Calculated properties

Compound & Symmetry & Case & Theory & Remark & Result & measured \\
\hline
Hg3S2Se & Cm & (010) surface, 12.6 Å film & DFT-PBEsol & - & calculated VBM–CBM gap 0.35 eV & - \\
YScPt$_{2}$Bi$_{2}$ & P$\bar{4}$m2 & - & PW91 & - & volume 24.5 Å³/atom & - \\
Sn$_{2}$S$_{2}$SeTe & P3m1 & neutral H at an interstitial site, 36-atom supercell, elemental reference states & DFT (LDA) & doubtful: it includes the strain energy of another functional's geometry & formation energy E$_{f}$ 0.06 eV & - \\
Hf$_{2}$ZrTiO$_{8}$ & I$\bar{4}$ & - & WC & - & volume 10.8 Å³/atom & - \\
Cd$_{3}$Hg$_{3}$Se$_{5}$Te & P3m1 & - & LAK & doubtful: it includes the strain energy of another functional's geometry & formation energy per atom -0.41 eV/atom & - \\
SrCaGe & Pnma & - & HSE06@PBE & - & calculated VBM–CBM gap 0.86 eV & - \\
(1 1 0) ordered Ta$_{0.5}$Nb$_{0.5}$C surface & P4/mmm & d$_{slab}$ = 4.4 Å & DFT-PBEsol & - & work function 3.43 eV & - \\
LiCu$_{2}$Cd & P6$_{3}$/mmc & - & PET-MAD-S 1.6 (machine-learned potential) & - & second-order elastic constant C$_{44}$ 20.74 GPa & - \\
C40 TaSi2 & P6222 & (0001) surface, 10.9 Å film & DFT-PBE & - & work function 4.35 eV & TaSi2 (P6222): work function 4.71 eV (298 K) \\
breithauptite (NiSb) & P6$_{3}$/mmc & (10$\bar{1}$0) slab, d$_{slab}$ = 6.8 Å & DFT-PBEsol & - & calculated VBM–CBM gap 0.00 eV & - \\
α-Sn & Fd$\bar{3}$m & - & SevenNet-l3i5 (machine-learned potential) & - & volume 36.8 Å³/atom & volume 34.19 Å³/atom (diffraction) \\
(0001) 2H-Au surface & - & d$_{slab}$ = 21.9 Å & DFT (LDA) & - & density of states within about 0.2 eV of the Fermi energy 0.261 states/eV per atom & - \\